Comparing methods with experiment: volume

(C4H10N2)(C6H6O2) (P-1): measured: 8.25 Å³/atom (150 K, diffraction) | calculated: r²SCAN+D3(BJ) 7.939 Å³/atom; r²SCAN+rVV10 7.85 Å³/atom; rVV10 8.062 Å³/atom
WO3 (P4/nmm): measured: 13.83 Å³/atom (diffraction) | calculated: HSEsol 13.58 Å³/atom; r2SCAN 13.95 Å³/atom; PBEsol 13.94 Å³/atom; PBE 14.34 Å³/atom; WC 13.92 Å³/atom
HgC12N6H8Cl2 (P-1): measured: 12.29 Å³/atom (298 K, diffraction) | calculated: r²SCAN+rVV10 11.48 Å³/atom
PdB2O4 (I-42d): measured: 9.24 Å³/atom (diffraction) | calculated: r²SCAN+rVV10 9.22 Å³/atom; r2SCAN 9.28 Å³/atom; r²SCAN0 9.1 Å³/atom
C7H2NBr2Cl (P21/m): measured: 16.08 Å³/atom (173 K, diffraction) | calculated: r²SCAN+rVV10 15.43 Å³/atom
PbVO3 (P4mm): measured: 13.45 Å³/atom (90 K, diffraction); 13.49 Å³/atom (293 K, diffraction); 13.53 Å³/atom (300 K, diffraction) | calculated: PBEsol 13.28 Å³/atom; r²SCAN+rVV10 13.19 Å³/atom; r2SCAN 13.67 Å³/atom; HSE06 14.09 Å³/atom; PBE 14.49 Å³/atom
quadruple perovskite YCu3Fe4O12 (Im-3): measured: 9.76 Å³/atom (300 K, diffraction) | calculated: r2SCAN 9.65 Å³/atom; r²SCAN+U 9.99 Å³/atom
Pb2P2O7 (P-1): measured: 13.86 Å³/atom (diffraction) | calculated: HSE06 14.62 Å³/atom; r2SCAN 14.13 Å³/atom
Al3(PO4)2F3·7H2O (P-1): measured: 8.72 Å³/atom (diffraction) | calculated: r²SCAN+rVV10 8.46 Å³/atom
hexagonal Tb(OH)3: measured: 8.86 Å³/atom (diffraction) | calculated: PBEsol 8.568 Å³/atom; r2SCAN 8.67 Å³/atom; MACE-MPA-0 (machine-learned potential) 8.996 Å³/atom
AgTaF6 (P42/mcm): measured: 14.98 Å³/atom (diffraction) | calculated: PBE 16 Å³/atom; HSE06 15.69 Å³/atom; r²SCAN+rVV10 14.3 Å³/atom; r²SCAN0+SOC 14.72 Å³/atom; PBEsol 14.78 Å³/atom
C3H3F3N4 (P21/c): measured: 10.73 Å³/atom (153 K, diffraction) | calculated: r²SCAN+rVV10 9.95 Å³/atom
NaRh2O4 (Pnma): measured: 10.51 Å³/atom (diffraction) | calculated: r2SCAN 10.47 Å³/atom; PBEsol 10.38 Å³/atom
H2Te2O3F4 (Fdd2): measured: 13.14 Å³/atom (diffraction); 13.17 Å³/atom (diffraction) | calculated: r²SCAN+rVV10 12.69 Å³/atom
NiC8H12S4 (P-1): measured: 11.49 Å³/atom (293 K, diffraction) | calculated: r²SCAN+rVV10 10.85 Å³/atom
MnP-type VS: measured: 14.11 Å³/atom (diffraction) | calculated: PBEsol 12.99 Å³/atom; HSE06 13.34 Å³/atom; LDA 12.79 Å³/atom; PET-MAD-S 1.6 (machine-learned potential) 13.66 Å³/atom; r2SCAN 13.51 Å³/atom